DFT results

When L12 FePt<sub>3</sub> (-1.5% uniaxial deformation along [110]) is calculated with DFT-r2SCAN (remark: not the ground state), the atomic volume is 15 Å³ per atom. In experiments on unstrained FePt3 (Pm-3m), the volume is 14.42 Å³/atom (diffraction).

When monoclinic Cd<sub>5</sub>ZnS<sub>5</sub>Te [Cm] is calculated with PET-OMat-S (machine-learned potential) (remark: without LO-TO splitting), the top zone-centre optical mode is 308 1/cm.

We ran HSE06+D3(BJ) on rhombohedral AgYTe<sub>2</sub> [R3m] and found that its lowest Γ-point phonon frequency excluding acoustic modes (imaginary reported as negative) is 26.20 1/cm.

When monoclinic Zn<sub>5</sub>S<sub>2</sub>SeTe<sub>2</sub> [Cm] (+2% (001) biaxial strain) is calculated with DFT-r2SCAN (remark: without LO-TO splitting), the top zone-centre optical mode is 303 1/cm.

We ran r2SCAN+D3(BJ) on rhombohedral LuHBr [R-3m] (remark: without LO-TO splitting) and found that its top zone-centre optical mode is 1187 1/cm.

We ran DFT-PBEsol on orthorhombic NbTi<sub>2</sub>Mo<sub>3</sub> [Amm2] and found that its lowest Γ-point phonon frequency excluding acoustic modes (imaginary reported as negative) is 137.1 1/cm, its electron-phonon coupling constant λ is 0.900 and its electronic mean free path ℓ at 300 K is 2.913 nm.

We ran rVV10 on alpha-arsenic telluride and found that its E<sub>form</sub> is 0.0 eV/atom. As measured, As2Te3 (C2/m) has a formation enthalpy of -37.7 kJ/mol (monoclinic, 298.15 K).

We ran M06-SX on monoclinic Mg<sub>2</sub>Hg<sub>2</sub>SeS<sub>3</sub> [Pm] (remark: doubtful: it includes the strain energy of another functional's geometry) and found that its energy of mixing ΔE<sub>mix</sub> (reference states: MgHgSe<sub>2</sub> and MgHgS<sub>2</sub>, both in space group Pmn21) is 14.88 meV/atom.

We ran DFT-HSE06 on cubic ScAgCuCd [F-43m] and found that its theoretical E<sub>gap</sub> is 0.0 eV.

When monoclinic HfZrGe<sub>2</sub>O<sub>8</sub> [Cm] (5 GPa) is calculated with DFT-PBEsol (remark: without LO-TO splitting), the top zone-centre optical mode is 803 1/cm.

When trigonal V<sub>2</sub>W [P-3m1] is calculated with PET-MAD-S 1.6 (machine-learned potential), the lowest Γ-point phonon frequency excluding acoustic modes (imaginary reported as negative) is 180.5 1/cm.

We ran DFT-PBEsol on trigonal Sr<sub>3</sub>Ag<sub>2</sub>Mg<sub>2</sub>P<sub>4</sub> [P-3m1] (+1% (10-10) biaxial strain) and found that its atomic volume is 23 Å³ per atom.

When trigonal GePb<sub>2</sub>Te<sub>3</sub> [P-3m1] (4 GPa) is calculated with DFT-HSE06, the lowest Γ-point phonon frequency excluding acoustic modes (imaginary reported as negative) is 31.57 1/cm.

We ran DFT-PBEsol on monoclinic Pb<sub>3</sub>Sn<sub>3</sub>Se<sub>2</sub>Te<sub>4</sub> [C2/m] (+3% (010) biaxial strain) and found that its atomic volume is 32 Å³ per atom.

When MnAlF5 [Immm] (+2.4% biaxial strain in the (100) plane, other dimensions held) is calculated with CHGNet 0.3.0 (machine-learned potential), the strain-induced change in total energy is 8.784 meV/atom and the mean in-plane stress (negative in compression) is 4.486 GPa.

We ran DFT (LDA) on tetragonal Na<sub>2</sub>NiBr<sub>5</sub> [I4mm] (remark: doubtful: it includes the strain energy of another functional's geometry) and found that its E<sub>form</sub> is -1.1 eV/atom.

We ran DFT-r2SCAN on trigonal LiTlZrF<sub>6</sub> [P312] (-1.5% (0001) biaxial strain) and found that its strain-induced change in total energy is 1.302 meV/atom and its mean in-plane stress (negative in compression) is -0.830 GPa.

We ran TASK on rhombohedral zinc hexafluorostannate (ZnSnF<sub>6</sub>) [R-3] (+1.5% (0001) biaxial strain) and found that its theoretical E<sub>gap</sub> is 6.0 eV.

We ran PET-OMat-S (machine-learned potential) on tetragonal Ca<sub>2</sub>CuNiGe<sub>2</sub> [P-4m2] and found that its G<sub>H</sub> is 31.04 GPa, its Young's modulus E in the Hill approximation is 79.07 GPa, its elastic constant C<sub>11</sub> is 115.9 GPa, its elastic constant C<sub>12</sub> is 18.68 GPa, its elastic constant C<sub>13</sub> is 44.70 GPa and its elastic constant C<sub>33</sub> is 77.00 GPa.

We ran DFT-HSE06 on rhombohedral Y<sub>2</sub>AsTe [R3m] (lattice parameters set to Sc<sub>2</sub>AsTe values) and found that its theoretical E<sub>gap</sub> is 0.0 eV.

When tetragonal gadolinium niobate (GdNbO<sub>4</sub>) [I4<sub>1</sub>/amd] is calculated with DFT-PBEsol, the ρ<sub>calc</sub> is 5.877 g cm⁻³, the average nearest-neighbor distance ⟨d<sub>NN</sub>⟩ is 1.920 Å, the cell length a is 7.309 Å, the unit-cell edge length c is 6.646 Å and the Nb-site bond length averaged over the 4 nearest neighbours is 1.842 Å.

We ran PBEsol+SOC on wolframite-type nickel molybdate (-2% (010) biaxial strain) (remark: not the ground state) and found that its magnetic moment is 0.3 μ_B/atom.

When rock-salt barium oxide [Fm-3m] (4 GPa) is calculated with DFT (LDA), the mean electronic dielectric constant ε<sub>∞</sub> is 4.327, the polarization-averaged long-wavelength refractive index is 2.080 and the birefringence (n<sub>e</sub> − n<sub>o</sub>) is 0.000. In experiments on BaO (Fm-3m) at ambient pressure, the refractive index is 1.98 (at 589 nm, made by fusion). In experiments on BaO (rocksalt, Fm-3m) at ambient pressure, the electronic permittivity is 3.83.

When trigonal BaRhSiO<sub>6</sub> [P312] is calculated with DFT-r2SCAN, the E<sub>form</sub> is -1.9 eV/atom.